Q: What does vdW-DF2 give for chalcopyrite AgGaS2 (I-42d)?
A: The formation energy is -0.57 eV/atom.
Experimentally, it has a formation enthalpy of -302.8 kJ/mol, or -0.7846 eV/atom (298 K, EMF).

Task: estimate the DFT (PBE) result for rhombohedral B4C.
Answer: isotropic shear modulus 176 GPa, isotropic Young's modulus 420 GPa, isotropic Poisson's ratio 0.191, elastic constant C11 498 GPa, elastic constant C12 114 GPa and elastic constant C13 73.2 GPa
In experiments on B4C (R-3m), the shear modulus is 187 GPa (ceramic), the Young's modulus is 448 GPa (rhombohedral) and the Poisson's ratio is 0.207 (B4C type).

Q: What does PBE+D3 give for orthorhombic SrMgSnSe4 (Fdd2)?
A: The formation energy is -1.10 eV/atom.

Task: estimate the DD-r2SCANH result for trigonal Bi4GeTe7 (P-3m1) (after r2SCAN+rVV10 structural relaxation) (remark: without spin–orbit coupling, which may invert its bands).
Answer: calculated band gap 0.92 eV
Measurements on it find a band gap of 0.21 eV (powder, temperature dependence of resistivity in the intrinsic region).

Task: estimate the rev-vdW-DF2 result for L12 FePd3 (Pm-3m).
Answer: volume 14.4 Å³/atom

Task: estimate the MS2 result for orthorhombic Pd2Al (Pnma).
Answer: formation energy -0.84 eV/atom

Q: What does HSE06 hybrid DFT give for CsCl-type CsI (Pm-3m)?
A: The calculated band gap is 4.71 eV.
As measured, it has a band gap of 6.2 eV.

Task: estimate the AM05 result for CsCl-type FeAl.
Answer: elastic constant C33 283 GPa, elastic constant C44 156 GPa and elastic constant C66 156 GPa

Q: What does LAK give for orthorhombic Ba5(BO3)3F (Pnma)?
A: The formation energy is -3.14 eV/atom.

Task: estimate the BLYP result for omeiite (OsAs2) (Pnnm).
Answer: formation energy -0.09 eV/atom

Task: estimate the r2SCAN+D4 result for layered perovskite Sr2RuO4 (I4/mmm).
Answer: formation energy -2.39 eV/atom

Task: estimate the rev-vdW-DF2 result for K2AgIn3Se6 (C2/c).
Answer: formation energy -0.73 eV/atom